With MACE-MPA-0 (machine-learned potential), we obtain for CuIn [R$\bar{3}$m] a volume of 18.6 Å³/atom.
With LDA, we obtain for PtCoGeSi [P2$_{1}$/m] (remark: doubtful: it includes the strain energy of another functional's geometry) a formation energy of -0.58 eV/atom.
Calculations on W$_{3}$MoO$_{12}$ [P4] with PET-OMat-S (machine-learned potential) yield a volume of 14.2 Å³/atom.
Calculations on Rb$_{3}$NbO$_{8}$ [I$\bar{4}$2m] with HSE06@PBE yield a calculated smallest direct gap of 5.245 eV.
Calculations on GeSiO$_{4}$ [Cmmm] (+2% uniaxial strain along [100]) with LDA yield a calculated smallest direct gap of 3.295 eV.
With SevenNet-l3i5 (machine-learned potential), we obtain for CaZn3O4 [R3m] (-3.6% uniaxial strain along [11-20], other dimensions held) an energy relative to the unstrained cell of 4.967 meV/atom and a uniaxial stress, positive in tension of -0.588 GPa.
In the lab, unstrained WS2 (P63/mmc) shows a volume of 17.68 Å³/atom (diffraction). Calculations on WS$_{2}$ (tungsten disulphide) [P6$_{3}$/mmc] (+1% biaxial strain in the (0001) plane) with PBE+D3(BJ) yield a volume of 17.7 Å³/atom.
With SevenNet-0 (machine-learned potential), we obtain for Zr$_{2}$MoN$_{3}$ [P$\bar{3}$m1] a lowest optical phonon at the zone centre (negative if imaginary) of 93.61 cm⁻¹.
Calculations on TaWSSe$_{3}$ [Pm] (+3% uniaxial strain along [100]) with r²SCAN+D3(BJ) yield a volume of 21.1 Å³/atom.
With PBEsol, we obtain for SiGe$_{3}$O$_{8}$ [Immm] an electron effective mass of 0.28 m_e.
With PBEsol, we obtain for MnS (manganese monosulfide) [R$\bar{3}$m] (+3% biaxial strain in the (10-10) plane, other dimensions held) a magnetic moment of 0.00 μB/atom.
Calculations on LiBiHfPbO$_{6}$ [F$\bar{4}$3m] (at 9 GPa) with r2SCAN yield a volume of 13.3 Å³/atom.
With r2SCAN, we obtain for Nb$_{3}$Al$_{3}$C$_{5}$ [P6$_{3}$/mmc] a density of 5.667 g/cm³, a mean distance to the nearest neighbour of 2.089 Å, a lattice constant a of 3.257 Å, a lattice constant c of 26.77 Å and a mean distance from the Nb site to its 6 nearest neighbours of 2.304 Å.
With PET-MAD-S 1.6 (machine-learned potential), we obtain for V$_{4}$C$_{3}$Si [P6$_{3}$/mmc] (remark: without LO-TO splitting) a highest zone-center phonon of 705 cm-1.
Experiment gives BP (F-43m) a smallest direct gap of 4.25 eV (film, photo- and electroreflectance). Calculations on zinc-blende BP [F-43m] with HSE06 yield a calculated smallest direct gap of 4.306 eV.
Calculations on CuSbOSe [R3m] (at 8 GPa) with GW (G₀W₀@PBE) yield a calculated smallest direct gap of 1.568 eV.